Computed values

With PBEsol, we obtain for a Te dopant on a Se site (Te<sub>Se</sub>) (6-fold site) in Bi<sub>2</sub>Se (P-3m1) (1/12 substitution) a unit-cell parameter a of 4.196 Å, a cell length c of 23.91 Å, a ⟨d<sub>NN</sub>⟩ (dopant site, 6-fold coordination) of 3.207 Å and a lattice volume change on a per-atom basis of 0.948 %.
Calculations on LaAlO3 (I4/mcm) with PBE yield a unit-cell parameter a of 5.396 Å, a cell length c of 7.684 Å, a mass per unit volume of 6.349 g/cm^3, a mean nearest-neighbor separation of 2.045 Å and a shortest nearest-neighbor distance of 1.921 Å. When LaAlO3 (perovskite, R-3c) is measured, the density is 6.532 g/cm³ (from unit-cell volume).
With PBEsol, we obtain for lithium hexafluoroniobate (R-3) (remark: doubtful) a unit-cell parameter a of 5.503 Å. In experiments on it, a = 5.318, c = 13.586 Å (299 K, synchrotron powder XRD).
With r2SCAN+D3(BJ), we obtain for As substituting for Se (site 4 of 4) in Mo4S3Se4Te (Pm) (1 in 8) a unit-cell parameter a of 5.687 Å, a lattice constant b of 3.288 Å, a cell length c of 12.72 Å, a ⟨d<sub>NN</sub>⟩ (dopant site, 3-fold coordination) of 2.523 Å and a lattice volume change on a per-atom basis of -1.026 %.
Calculations on PbCdTe<sub>2</sub> (R-3m) with PBEsol yield a unit-cell parameter a of 4.393 Å, a cell length c of 21.43 Å, a mass per unit volume of 7.995 g/cm^3, a mean nearest-neighbor separation of 3.058 Å and a shortest nearest-neighbor distance of 3.011 Å.
With r²SCAN, we obtain for As substituting for Te in InGaTe2 (R-3m) (12.5% As) a unit-cell parameter a of 4.235 Å, a cell length c of 20.73 Å, a ⟨d<sub>NN</sub>⟩ (dopant site, 6-fold coordination) of 2.831 Å and a lattice volume change on a per-atom basis of -3.364 %.
With r2SCAN+D3(BJ), we obtain for a C dopant on a N site (C<sub>N</sub>) in silver(I) nitrite (Imm2) (1/8 substitution) a unit-cell parameter a of 3.206 Å, a lattice constant b of 6.330 Å, a cell length c of 5.130 Å, a ⟨d<sub>NN</sub>⟩ (dopant site, 2-fold coordination) of 1.235 Å and a lattice volume change on a per-atom basis of -0.151 %.
With rev-vdW-DF2, we obtain for a Bi dopant on a Mo site (Bi<sub>Mo</sub>) in WMoSTe<sub>3</sub> (P3m1) (1/4 substitution) a unit-cell parameter a of 3.463 Å, a cell length c of 14.19 Å, a ⟨d<sub>NN</sub>⟩ (dopant site, 6-fold coordination) of 3.029 Å and a lattice volume change on a per-atom basis of 5.499 %.